When Al1 In1 S3 in Cmc2_1 is calculated with rVV10, the electron effective mass m* is 0.24 m_0. When C1 N4 Ta2 V3 in P3m1 is calculated with MACE-MPA-0 (machine-learned potential), the mean atomic volume is 9.8 Å³ per atom. When Mn1 Ru2 Sn1 in R-3m is calculated with DFT (PBEsol), the magnetic moment per atom is 0.00 μB/atom. When Ba1 Ga2 in Fd-3m is calculated with DFT (r2SCAN), the mean atomic volume is 24.9 Å³ per atom. We ran DFT-LDA on Ag1 Au3 Cu2 in P4/mmm and found that its mean atomic volume is 14.7 Å³ per atom. When zircon-type LuPO4 is calculated with DFT (r2SCAN), the a-axis lattice constant is 6.796 Å, the cell parameter along the c axis is 5.955 Å, the crystal density is 6.519 g/cm3, the ⟨dNN⟩ is 1.660 Å, the shortest bond length from Lu to its first coordination sphere is 2.259 Å and the maximum distance from Lu to its first-shell neighbors is 2.343 Å. Experiment gives it a = 6.792, c = 5.955 Å (diffraction) and a density of 6.5 g/cm³ (single crystal, Ce-activated). We ran hybrid DFT (HSE06) on Au2 In1 Pd3 in P-6m2 and found that its mean atomic volume is 17.1 Å³ per atom. When In2Al5P7 in I-4m2 (on the lattice of In2Al5As7) is calculated with hybrid DFT (HSE06), the calculated band gap is 2.22 eV. When Au1 K1 Se2 in P4/mbm (-2% (100) biaxial strain) is calculated with DFT (r2SCAN), the lowest zone-center optical phonon frequency (negative if imaginary) is 22.10 cm^-1, the average high-frequency dielectric constant is 7.057 and the directionally averaged long-wavelength refractive index is 2.656. When As2 Br2 O6 Ti1 in P-3 is calculated with DFT-LDA (remark: doubtful: the cells may differ in a second way, such as a distortion that only some of them made, so their differences needn't come from the stated change), the calculated smallest valence-to-conduction band gap at the same k-point is 1.375 eV. When Pd1 Sc1 Si1 in P6_3/mmc is calculated with LAK, the mean atomic volume is 16.9 Å³ per atom. We ran hybrid DFT (HSE06) on Al1 Bi1 Cu2 O1 Se3 in P1 and found that its calculated band gap is 1.43 eV. We ran PET-OMat-S (machine-learned potential) on wurtzite CdTe and found that its lowest zone-center optical phonon frequency (negative if imaginary) is 28.49 cm^-1. We ran DFT (r2SCAN) on Cs5 K3 S2 Se2 in Cm (under uniaxial strain of +2.4% in the [100] direction) (remark: without LO-TO splitting) and found that its highest phonon wavenumber at q = 0 (without LO–TO splitting) is 175 cm^-1. We ran r²SCAN+SOC on As2 Ba1 Cu4 in Cmmm (+2.4% equibiaxial strain in (100), other strain components zero) and found that its calculated band gap is 0.00 eV. When Sr2Sc3InO8 in Cm (+1.5% biaxial strain in the (100) plane) is calculated with hybrid DFT (HSE06), the calculated band gap is 4.77 eV.